Task: estimate the PET-OMat-S (machine-learned potential) result for InBSb2 [#160].
Answer: stiffness matrix element C44 18.70 GPa, ν_VRH 0.346, empirical Vickers hardness estimate 2.364 GPa, speed of sound (longitudinal, polycrystalline) 3.358 km/s, transverse elastic wave velocity in the polycrystal 1.629 km/s and Debye temperature derived from elastic moduli 184.0 K

Q: What does rev-vdW-DF2 give for YGaN2 [#166] (fixed YInN2 cell)?
A: The calculated band gap is 0.74 eV.

Task: estimate the GGA-PBE result for Mg3ZnO4 [Cmmm].
Answer: cell volume per atom 10.0 Å³/atom

Q: What does GGA-PBE give for PtNi3SiGe3 [#6] (shear strain of +4.5% between the [100] and [010] directions)?
A: The average nearest-neighbor distance is 2.363 Å, the shortest Si–neighbor distance in the first coordination shell is 2.313 Å and the maximum first-shell Si–neighbour separation r_max is 2.865 Å.

Q: What does GGA-PBE give for a sheet of Sn2S3Te (on the lattice of W2S3Te) (remark: doubtful: the cells may differ in a second way, such as a distortion that only some of them made, so their differences needn't come from the stated change)?
A: The average nearest-neighbor distance is 2.550 Å, the distance between the outermost atomic planes is 6.117 Å and the average distance from the Sn site to its 6 nearest neighbors is 2.803 Å.

Task: estimate the PBE+D3 result for K2PbSnBr6 [#123] (pressurized to 2 GPa).
Answer: cell volume per atom 37.3 Å³/atom

Q: What does GGA-PBE give for Ta2TiSi6 [#21]?
A: The ΔHf is -0.52 eV per atom.

Q: What does GGA-PBEsol give for GaAl6P7 [#160]?
A: The ΔHf is -0.55 eV per atom.

Q: What does AM05 give for TlSe-type thallium indium sulfide [#140] (shear strain of +4.5% between the [001] and [100] directions)?
A: The calculated band gap is 0.86 eV.
Measurements on unstrained TlInS2 (C2/c) find a band gap of 2.2 eV (indirect).

Q: What does GGA-PBEsol give for tetragonal rutile vanadium(IV) oxide (uniaxial strain ε = +3% along [100])?
A: The total magnetic moment per atom is 0.33 μB per atom.

Q: What does PW91 give for Ga2AlSbAs2 [P3m1] (-3% uniaxial strain along [11-20])?
A: The calculated band gap is 0.00 eV.

Task: estimate the PBE+D3(BJ) result for Mo2Se3Te [P3m1] (-1.2% uniaxial strain along [11-20]).
Answer: calculated band gap 0.58 eV
Measurements on Mo2Se3Te (alloy, P63/mmc) find an optical gap of 1.42 eV (1 layer, photoluminescence peak).